Relaxed structures from a DFT study of interstitial Ni in CdS (P63mc)

They can include metastable forms and reference structures, such as a clean host or a free molecule. Learned potentials proposed many of the starting structures, and made any amorphous part.

A periodic cell (Cd24NiS24, charge +2, net moment 2 μB), relaxed in HSE06:
49
Lattice="8.2872 0 -6.7361 -4.1436 7.1769 -6.7361 4.1436 7.1769 6.7361" pbc="T T T"
Ni 4.154 7.183 -12.465
S 4.214 4.714 -7.546
S 1.972 8.337 -7.548
S 6.226 8.464 -7.547
Cd 4.18 2.323 -6.661
Cd 2.184 5.963 -6.73
Cd 6.168 6.08 -6.73
Cd 4.067 9.476 -6.731
Cd -0.086 9.554 -6.661
Cd 8.314 9.63 -6.666
S 8.275 2.164 -4.364
S -2.262 6.116 -4.366
S 6.447 13.27 -4.371
S 6.18 5.932 -4.215
S 2.057 6.046 -4.215
S 4.215 9.566 -4.216
S 4.067 2.403 -4.134
S 8.32 9.5 -4.14
S 0.053 9.631 -4.137
Cd 8.247 4.71 -3.493
Cd -0.036 4.872 -3.496
Cd 4.248 11.966 -3.498
Cd 2.013 1.211 -3.277
Cd 6.116 1.243 -3.308
Cd 4.088 4.805 -3.332
Cd 6.235 8.312 -3.334
Cd 10.382 8.32 -3.284
Cd -1.978 8.444 -3.307
Cd 2.129 8.422 -3.333
Cd 8.311 11.851 -3.307
Cd 0.05 12.006 -3.286
S -0.021 5.025 -0.951
S 4.361 11.856 -0.954
S 8.091 4.647 -0.949
S 4.053 4.75 -0.798
S 6.277 8.305 -0.8
S 2.09 8.459 -0.799
S 1.912 1.124 -0.68
S 10.48 8.28 -0.689
S 0.017 12.108 -0.692
Cd -0.038 2.734 -0.173
Cd 10.084 5.787 -0.176
Cd 2.375 12.999 -0.175
Cd 6.112 5.936 0.044
Cd 2.089 6.085 0.044
Cd 4.226 9.498 0.044
S 2.07 5.929 2.587
S 6.276 6.004 2.587
S 4.105 9.611 2.587

A periodic cell (Cd24NiS24), relaxed in DD-RSH-CAM with forces of up to 0.22 eV/Å left:
49
Lattice="8.2872 0 -6.7361 -4.1436 7.1769 -6.7361 4.1436 7.1769 6.7361" pbc="T T T"
Cd 4.131 4.823 -10.119
Cd 2.073 8.369 -10.039
S 4.104 4.712 -7.584
S 2.042 8.286 -7.497
S 6.215 8.35 -7.547
Cd 6.167 5.947 -6.843
Cd 2.052 5.899 -6.692
Cd -0.025 9.517 -6.731
Cd 8.276 9.55 -6.732
Cd 6.222 13.08 -6.739
Cd 4.117 9.439 -6.588
S 8.282 2.245 -4.286
S 6.078 6.157 -4.327
S 4.165 2.375 -4.207
S -2.054 5.989 -4.169
S 2.097 5.976 -4.163
S 0.005 9.581 -4.203
S 8.292 9.607 -4.197
S 6.197 13.166 -4.203
S 4.124 9.61 -4.101
Cd 8.294 5.198 -3.782
Cd 0.018 4.811 -3.353
Cd 4.192 4.757 -3.399
Cd 2.058 8.373 -3.373
Cd -2.054 8.399 -3.345
Cd 6.218 8.463 -3.326
Cd 4.13 12.014 -3.341
Ni 8.328 3.259 -2.429
S 2.067 1.145 -0.859
S 4.157 4.711 -0.873
S 10.348 8.303 -0.863
S 8.303 4.659 -0.785
S 0.002 4.764 -0.807
S 6.222 8.301 -0.806
S 2.06 8.384 -0.847
S 0.016 11.938 -0.837
S 4.127 11.921 -0.81
Cd -0.014 2.341 -0.113
Cd 2.122 5.982 -0.123
Cd 6.221 5.879 -0.029
Cd 4.154 9.523 -0.007
Cd 8.299 9.507 -0.003
Cd 2.071 13.128 0.035
S 2.232 6.154 2.393
S 6.207 5.974 2.51
S 4.201 9.619 2.53
Cd 6.235 8.357 3.333
Cd 2.113 8.478 3.343
Cd 4.13 4.789 3.364

A periodic cell (Cd24NiS24), relaxed in DD-RSH-CAM with forces of up to 0.11 eV/Å left:
49
Lattice="8.2872 0 -6.7361 -4.1436 7.1769 -6.7361 4.1436 7.1769 6.7361" pbc="T T T"
Cd 2.051 8.314 -10.104
Ni 4.192 10.331 -9.059
S 4.11 4.726 -7.589
S 6.137 8.438 -7.633
S 2.119 8.349 -7.549
Cd 6.148 6.022 -6.893
Cd 0.018 9.526 -6.771
Cd 2.071 5.952 -6.721
Cd 8.23 9.547 -6.744
Cd 6.229 13.118 -6.743
Cd 4.122 9.479 -6.435
S 6.079 6.158 -4.363
S 8.289 2.157 -4.338
S 4.164 2.369 -4.209
S -2.043 5.915 -4.187
S 2.114 5.98 -4.188
S 0.022 9.576 -4.237
S 8.286 9.579 -4.212
S 6.193 13.121 -4.204
S 4.123 9.585 -3.985
Cd 8.288 5.174 -3.784
Cd -2.011 8.323 -3.453
Cd 0.056 4.794 -3.36
Cd 4.211 4.759 -3.414
Cd -0.02 11.944 -3.351
Cd 8.272 11.969 -3.381
Cd 2.031 8.348 -3.341
Cd 6.247 8.432 -3.286
Cd 4.11 12.021 -3.335
S 2.086 1.166 -0.855
S 4.152 4.73 -0.891
S 10.345 8.326 -0.877
S -0.01 4.802 -0.817
S 6.214 8.311 -0.775
S 2.04 8.401 -0.823
S 0.008 11.939 -0.828
S 4.138 11.958 -0.805
S 8.288 4.696 -0.674
Cd -0.008 2.374 -0.134
Cd 2.123 5.989 -0.119
Cd 6.189 5.903 0.013
Cd 8.299 9.517 -0.001
Cd 4.141 9.555 -0.015
Cd 2.066 13.137 0.015
S 2.234 6.12 2.405
S 6.189 5.977 2.548
S 4.199 9.609 2.523
Cd 6.229 8.363 3.344
Cd 2.113 8.462 3.33
